Task: estimate the r2SCAN result for half-Heusler MgAuSn in F$\bar{4}$3m (remark: without LO-TO splitting).
Answer: highest Γ-point phonon frequency 210 cm-1

Task: estimate the PBEsol result for MgAl2PbO6 in P4/mmm (at 1.5 GPa).
Answer: D(E) averaged from about 0.2 eV below to about 0.2 eV above E$_F$ 0.654 states/eV per atom

Task: estimate the PBEsol result for C5 Zr6 in C2/m.
Answer: D(E) averaged from about 0.4 eV below to about 0.4 eV above E$_F$ 0.283 states/eV per atom

Experiment gives Hf1 O4 Si1 (amorphous) a band gap of 6.0 eV.
Q: What does GW (G0W0 from LDA) give for Hf1 O4 Si1 in F$\bar{4}$3m?
A: The calculated bandgap is 7.4 eV.

Q: What does r2SCAN give for Al2 As2 P1 Sb1 in I$\bar{4}$m2 (2 GPa)?
A: The lattice parameter a is 3.987 Å, the lattice parameter c is 18.44 Å, the calculated density is 4.039 g cm⁻³, the average nearest-neighbor distance is 2.460 Å and the ⟨d⟩ from the Sb site to its 4 NNs is 2.772 Å.

Task: estimate the PBEsol result for Cs2 I6 Sn1 in Fm$\bar{3}$m (-3% isotropic strain within the (001) plane).
Answer: E$_{strained}$ − E$_{unstrained}$ 4.179 meV atom⁻¹ and mean in-plane stress (negative in compression) -0.626 GPa

Task: estimate the r2SCAN result for a 2D sheet of Cd1 O4 Sn3.
Answer: CBM effective mass 2.55 m₀

As measured, GeZrO4 (I41/a) has a highest zone-centre phonon of 802 cm⁻¹ (powder, Raman spectroscopy).
Task: estimate the PBEsol result for GeZrO4 in P4/mmm (remark: without LO-TO splitting).
Answer: highest Γ-point phonon frequency 671 cm-1

Task: estimate the PBEsol result for Al2PSb in P-4m2.
Answer: volume 25 Å3/atom

Q: What does PBE give for Cd1 Mg3 S6 Zn2 in P3m1?
A: The formation energy per atom is -1.1 eV atom⁻¹.

Q: What does PBE give for LuTaO4 in P-4m2?
A: The calculated minimum direct band gap is 2.739 eV.

Measurements on BN (F-43m) find a volume of 5.91 Å³/atom (diffraction).
Task: estimate the PBE result for w-BN in P6$_3$mc.
Answer: volume 6 Å3/atom

Task: estimate the PBE+D3(BJ) result for ZrV2SSe5 in P3m1 (on the lattice of ZrSn2SSe5).
Answer: average nearest-neighbor distance 2.592 Å and ⟨d⟩ from the V site to its 6 NNs 2.580 Å

Q: What does PBE+rVV10L give for Li2MnCoP2 in P-4m2 (-0.5% biaxial strain in the (001) plane)?
A: The volume is 13 Å3/atom.

In the lab, YbNiSb (F-43m) shows a volume of 20.23 Å³/atom (diffraction).
Q: What does PBEsol give for YbNiSb in F-43m?
A: The volume is 20 Å3/atom.

Task: estimate the PBE result for N2 Ta1 Ti1 in P4/mmm.
Answer: volume 10 Å3/atom